Measurements on CsBiF6 (R-3) find a = 7.93, c = 8.27 Å (powder). We ran DFT-PBE on CsBiF6 [R-3] and found that its lattice constant a is 8.247 Å, its lattice constant c is 8.469 Å, its density is 4.552 g/cm³, its mean distance to the nearest neighbour is 2.184 Å, its shortest distance from Cs to its first shell of neighbours is 3.191 Å and its longest distance from Cs to its first shell of neighbours is 3.440 Å.

We ran PET-MAD-S 1.6 (machine-learned potential) on tetragonal ordered Cu2Sb0.5As0.5 [No. 99] (+1.5% biaxial strain in the (001) plane) and found that its volume is 15.3 Å³/atom.